compound	symmetry	case	functional	remark	result	measured
MgCdPt2In2	P-4m2	+1% biaxial strain in the (001) plane	HSE	doubtful	strain energy 1.127 meV per atom	-
SnPbGe₄S₂Te₄	No. 8	-1.5% biaxial strain in the (001) plane	BLYP	-	computed bandgap energy 0.53 eV	-
Li₂BeS₂	No. 72	-	r²SCAN	-	ω_max(Γ) of the simulation cell 601.6 1/cm	-
Li₃PTeSe₃	No. 8	-	DFT-LDA	-	average volume per atom 22.9 Å³ per atom	-
MgCdS₂	No. 59	-	GGA-PBEsol	-	formation enthalpy -1.00 eV/atom	-
GeBr₂	No. 19	-	rVV10	-	mean distance to the closest neighbouring atom 2.831 angstrom; cell parameter a 6.448 angstrom; unit-cell parameter b 6.876 angstrom; average Br-site bond length (first coordination sphere) 2.832 angstrom	-
CeBr₂I	No. 63	on the lattice of AcBr2I	HSE	-	net magnetization 0.25 Bohr magnetons per atom	-
Ag₂AuIn	No. 123	on the lattice of Pd2AuIn	GGA-PBEsol	-	DOS within ~0.2 eV of E_F 0.267 states/eV per atom; mean Fermi velocity ⟨v_F⟩ 12.07 10⁵ m/s	-
YSc₅AlN₇	No. 160	-	HSE	-	average volume per atom 11.3 Å³ per atom	-
Zn₂Mg₂SeTe₃	No. 160	on the lattice of Cd2Mg2SeTe3	DD-RSH-CAM	-	computed E_g^dir 2.466 eV	-
Ca₃MgPBiI₂	No. 6	-	r²SCAN	-	computed bandgap energy 0.78 eV	-
rock-salt SrSe	No. 225	-	GGA-PBEsol	-	cell parameter a 6.195 angstrom; theoretical density 4.653 g/cm^3; mean distance to the closest neighbouring atom 3.098 angstrom; average distance from Sr to its 6 nearest neighbors 3.098 angstrom	a = 6.226 Å (B1), density 4.54 g/cm³
Al₃PAs₂	No. 25	-	GGA-PBEsol	-	electron effective mass m* 0.30 mₑ	-
Co₂FeAl	No. 225	+1.5% uniaxial strain along [111]	GGA-PBEsol	-	lowest zone-center optical phonon frequency (negative if imaginary) 234.8 1/cm	-
In₅NAs₄	No. 44	-	GGA-PBEsol	-	formation enthalpy -0.07 eV/atom	-
K₂PdO₂	No. 36	-	GGA-PBEsol	-	bulk elastic modulus 59 GPa	-
SrGaB₂O₆	No. 148	-	TM	-	computed bandgap energy 0.00 eV	-
BaSiN2	I-42d	+0.8% biaxial strain in the (110) plane	GGA-PBEsol	-	average volume per atom 14.3 Å³ per atom	unstrained BaSiN2 (Cmce): volume 15.09 Å³/atom (150 K, diffraction)
Pt3Ni2Au	P4/mmm	-	DFT-LDA	doubtful	formation enthalpy -0.02 eV/atom	-
SrFePtP2	I-4m2	-	LAK	-	formation enthalpy -0.58 eV/atom	-
TiN	No. 194	started as P63/mmc	r²SCAN	-	ρλ figure of merit for basal-plane transport 9.583 10⁻¹⁶ Ω m²; ρλ product along [001] 7.157 10⁻¹⁶ Ω m²; E − E_rocksalt 111.0 meV per atom	-
Cu₂AlGaSe₂Te₂	No. 5	-	HSE	-	ω_max(Γ) of the simulation cell 336.0 1/cm; alloy formation enthalpy from the I212121 parent compounds CuAlSeTe and CuGaSeTe 0.646 meV per atom	-
Ru₅GeSi₄	No. 123	-	GGA-PBEsol	-	C44 83.79 GPa; Poisson's ratio (Voigt–Reuss–Hill average) 0.315; longitudinal acoustic velocity (polycrystalline average) 6.803 km s⁻¹; S-wave velocity of the polycrystalline material 3.537 km s⁻¹; elastic-constant Debye temperature T_D 507.1 K	-
CuAg₃O₂	No. 12	-	GGA-PBEsol	-	ω_max(Γ) of the simulation cell 592.1 1/cm	-